Calculated properties

Formula, Space group, System, Functional, Remark, Result, lab value
CsCa2BiO5, Immm, -, LDA, doubtful, hole mass (harmonic mean over directions) 1.797 m_e, -
orthorhombic AgCuO4Sb2, "Pmn21, no. 31", -, MACE-MPA-0 (machine-learned potential), doubtful: it relaxed to a cell whose proportions differ from the given one's by over 8%, shear modulus (Hill average) 16.68 GPa; Young's modulus (Hill average) 45.07 GPa; Poisson's ratio (Hill average) 0.351; longitudinal speed of sound in a polycrystal 3.337 km/s; transverse speed of sound in a polycrystal 1.598 km/s; elastic Debye temperature 215.9 K, -
Pb6IrO, P-31m, -, r2SCAN, -, density of states within about 0.2 eV of the Fermi level 0.572 states/eV per atom, -
monoclinic BiO2, "C2/c, no. 15", -, HSE06, -, theoretical smallest direct gap 2.636 eV, band gap 2.0 eV (powder)
orthorhombic Al3Fe5, "Immm, no. 71", -, PET-OMat-S (machine-learned potential), -, shear modulus (Hill average) 83.58 GPa; Young's modulus (Hill average) 208.6 GPa; highest zone-centre vibration of the computed cell 388.8 cm⁻¹; Poisson's ratio (Hill average) 0.248; longitudinal speed of sound in a polycrystal 6.225 km/s; transverse speed of sound in a polycrystal 3.604 km/s, -
tetragonal Bi2HgSn, "P4/mmm, no. 123", -, PET-OMat-S (machine-learned potential), -, formation energy 0.12 eV per atom, -
Ti3TaCo4Al4, Pmm2, +1% biaxial strain in the (001) plane, EAM (force field), doubtful: it relaxed to a cell whose proportions differ from the given one's by over 8%, "energy relative to the unstrained cell 0.857 meV/atom; mean in-plane stress, positive in tension 0.894 GPa", -
tetragonal CuLaNiSi2, "P4/nmm, no. 129", (001) in-plane biaxial strain of +0.5%, rSCAN, -, density of states within about 0.2 eV of the Fermi level 0.374 states/eV per atom, -
cubic Au4PtY, "F-43m, no. 216", -, r²SCAN-L, -, volume 19.4 Å³ per atom, -
tetragonal S2Si, "I4/mcm, no. 140", -, r²SCAN+D3(BJ), -, volume 25.9 Å³ per atom, S2Si (I-42d): volume 21.34 Å³/atom (diffraction)
rhombohedral Lu6O12Ta, "R-3, no. 148", keeping the Y6TaO12 lattice, PBEsol, -, mean distance to the nearest neighbour 2.119 Å; mean distance from the Lu site to its 7 nearest neighbours 2.317 Å, -
tetragonal HfMn3Ta2, "I4/mmm, no. 139", I4/mmm atomic arrangement with 56% mixed pairs, MACE-MPA-0 (machine-learned potential), -, volume 14.7 Å³ per atom, -